DFT results

When K2AgAsBr6 (space group Fm-3m) is calculated with HSE06, the calculated minimum direct band gap is 2.63 eV.
When NaLi4BaSb3 (space group P4/mmm) is calculated with r2SCAN+rVV10, the ρ_calc is 4.31 g/cm3, the cohesive energy is 2.85 eV/atom and the electronic density of states at the Fermi level N(EF) is 0.029 per eV per atom.
When Li4CaZnFe4O10 (space group Cm) is calculated with r²SCAN, the ρ_calc is 3.69 g/cm3 and the cohesive energy is 4.82 eV/atom.
We ran r²SCAN on MnFeGe (space group P-3m1) and found that its maximum on-site magnetic moment is 3.74 μB, its magnetization is 0.50 T, its abs((N_↑ − N_↓)/(N_↑ + N_↓)) at EF is 23 % and its energy of the lowest non-ferromagnetic order relative to the ferromagnetic state is -26 meV per magnetic atom.
When CsNaTiO3 (space group Cmcm) is calculated with r2SCAN+rVV10, the ρ_calc is 4.50 g/cm3, the formation energy with respect to competing phases is -11 meV atom⁻¹ and the cohesive energy is 5.26 eV/atom.
Experiment gives CaZn2N2 (P-3m1) a band gap of 1.9 eV (crystalline CaZn2N2, powder, 300 K, optical absorption). When CaZn2N2 (space group P-3m1) is calculated with an optimally tuned hybrid with spin-orbit coupling, the calculated VBM–CBM gap is 1.8 eV.
In experiments on MnCr2O4 (Fd-3m), the volume is 10.72 Å³/atom (diffraction). We ran PBE on MnCr2O4 (manganese chromite) (space group Fd-3m) and found that its cell volume per atom is 11 Å^3/atom.
We ran r2SCAN+rVV10 on AcAsSe (space group P21/m) and found that its ρ_calc is 7.48 g/cm3, its formation energy with respect to competing phases is -73 meV atom⁻¹ and its cohesive energy is 5.01 eV/atom.